Computed values

crystal & space group & system & experimental value & method & calculated E_gap [eV] \\
\hline
ordered Mg0.4Cd0.6Te & C2, No. 5 & (100) facet, 15.3 Å film & Mg0.4Cd0.6Te (alloy, F-43m): band gap = 2.35 eV (film, 5 K) & hybrid DFT (HSE06) & 1.76 \\
CCaPRu2 & Cmcm, No. 63 & (100) facet, 5.7 Å film & - & DFT (PBEsol) & 0.00 \\
CsPrS2 & R-3m & (11-20) surface, 4.2 Å film & - & TASK & 0.78 \\
Pt2AgGe & C2/m & - & - & hybrid DFT (HSE06) & 0.00 \\
Mg2Pd9Ta & P4/mmm, No. 123 & - & - & DFT (r2SCAN) & 0.00 \\
ordered Mg0.25Zn0.75S0.75Se0.25 & P3m1, No. 156 & (11-20) facet, 5.8 Å film & - & hybrid DFT (HSE06) & 3.62 \\
Ge2MgSrZn2 & P-3m1, No. 164 & (11-20) facet, 6.4 Å film & - & DFT (r2SCAN) & 0.00 \\
Cs2F6KRh & Fm-3m, No. 225 & (110) facet, 12.7 Å film & - & hybrid DFT (HSE06) & 4.25 \\
BiIn3Te6 & P21/m & sheet, 2 layers & - & DFT (LDA) & 0.00 \\
Co3Fe5 & Im-3m, No. 229 & - & - & hybrid DFT (HSE06) & 0.00 \\
ordered TlGaS1.5Te0.25Se0.25 & Cm, No. 8 & - & - & DFT (PBEsol) & 0.46 \\
LaO2 & C2/m, No. 12 & - & - & DFT (r2SCAN) & 3.96 \\